Within HSE06, CuGaI$_4$ [I-4, no. 82] (at 2 gigapascals) is found to have a softest optical mode frequency at q = 0 (negative if unstable) of 45.91 1/cm. Within PBEsol, Ba$_2$SrCaTa$_2$O$_9$ [P-3m1, no. 164] is found to have a stiffness matrix element C44 of 83.77 GPa, a maximum zone-centre phonon frequency ω$_{max}$ of the modelled cell of 839.5 1/cm, a polycrystalline Poisson's ratio ν (Hill average) of 0.278, a polycrystalline P-wave velocity of 5.698 km/s, a transverse wave speed c$_T$ in a polycrystalline solid of 3.159 km/s and a Debye temperature Θ$_D$ from the average sound velocity of 432.1 K. HfSSe [P3m1, no. 156] (-2.4% biaxial strain parallel to (0001)) was studied in PBE0-1/3, where its theoretical E$_{gap}$ equals 1.69 eV. Within PET-OMAD-S (machine-learned potential), reidite (ZrSiO4) [I41/a] is found to have a G$_{VRH}$ of 106.8 GPa, a polycrystalline Young's modulus (Hill) of 278.2 GPa, a stiffness matrix element C11 of 427.6 GPa, a stiffness matrix element C12 of 187.0 GPa, a stiffness matrix element C13 of 147.9 GPa and a stiffness matrix element C33 of 326.2 GPa. In the lab, ZrSiO4 (phase not stated) shows a Young's modulus of 195 GPa (298 K). In the lab, ZrSiO4 (zircon, I41/amd) shows a shear modulus of 98.5 GPa (293 K, resonant ultrasound spectroscopy).